Simulation summary

crystal, space group, system, method, remark, result, experiment
ordered Ga0.25Al0.75P0.75Sb0.25, "Cm, No. 8", -2% uniaxial strain along [010], r2SCAN-L, -, V/N 22.1 A^3/atom, -
ordered Ba0.5Sr0.5MgSi0.25Ge0.75, "I4mm, No. 107", -, optB88-vdW, doubtful: it includes the strain energy of another functional's geometry, ΔHf -0.56 eV atom⁻¹, -
beta-V2O5, "P21/m, No. 11", "+2.4% biaxial strain in the (001) plane, other dimensions held", r2SCAN+D3(BJ), -, energy relative to the unstrained structure 10.91 meV per atom; average in-plane stress (σxx + σyy)/2 (tensile > 0) 5.925 GPa, -
BaSi6N8O, "Imm2, No. 44", -, DFT (LDA), -, V/N 11.7 A^3/atom, -
Ti3N2, "R3m, No. 160", -, PET-MAD-S 1.6 (machine-learned potential), -, lowest optical-branch frequency at the BZ center (negative for an imaginary mode) 141.3 1/cm, -
CsLiSnBr4Cl2, "C2, No. 5", -, DFT-r2SCAN, without LO-TO splitting, ω_max(Γ) 293 1/cm, -
ordered Sc0.25Al0.75N, "Pm, No. 6", -, DFT-r2SCAN, -, low-frequency dielectric constant 9.7, "Sc0.25Al0.75N (alloy, wurtzite, P63mc): static permittivity 22 (film, along c, 300 K, capacitance-voltage)"
TiVGe, "I4/mmm, No. 139", -, HSE12s, -, lowest optical-branch frequency at the BZ center (negative for an imaginary mode) 138.5 1/cm, -
Rb2ZrBr5I, "I4mm, No. 107", -, DFT-r2SCAN, -, V/N 36.6 A^3/atom, -
LuSeF, "Cmcm, No. 63", -, DFT-PBEsol, -, calculated density 7.501 g/cc; mean nearest-neighbour distance 2.395 Å; lattice constant a 5.455 Å; b-axis lattice constant 11.12 Å; c-axis lattice parameter 3.983 Å; mean Lu-site bond distance (CN = 3) 2.248 Å, -
CaMg2AsSb, "P3m1, No. 156", -, r2SCANh, -, calculated minimum vertical band gap 2.004 eV, -
VGe3S8, "Immm, No. 71", -, PBEsol+DMFT, not the ground state, largest long-lived d-shell local moment in the paramagnetic state 0.566 μB; maximum short-time (τ = 0) d-shell moment 1.821 μB; quasi-particle mass in units of the bare band mass 1.700, -
Li2TlSbO4, I-42m, -, r2SCAN+D4, -, V/N 14.2 A^3/atom, -
ScCo2Sn, "Fm-3m, No. 225", at 20 GPa, DFT-HSE06, -, density of states N(E) averaged over approximately EF ± 0.2 eV 0.510 states/eV per atom; spin polarisation in the vicinity of the Fermi level -30.28 %; highest spin magnetic moment among all atomic sites 1.098 μB, "ScCo2Sn (Fm-3m) at ambient pressure: ordered moment 0.55 μB (for Co, magnetization at 5 K)"
Nb4CuIn, "I422, No. 97", -, MACE-MPA-0 (machine-learned potential), -, V/N 18.0 A^3/atom, -
D022 VPt3, I4/mmm, -, r2SCAN+rVV10, -, density of states N(E) averaged over approximately EF ± 0.2 eV 0.751 states/eV per atom; average Fermi velocity 4.028 10⁵ m/s; spin polarisation in the vicinity of the Fermi level 41.08 %; highest spin magnetic moment among all atomic sites 1.275 μB, "VPt3 (phase not stated): ordered moment 1 μB (for V, 1.7 K, atomically ordered)"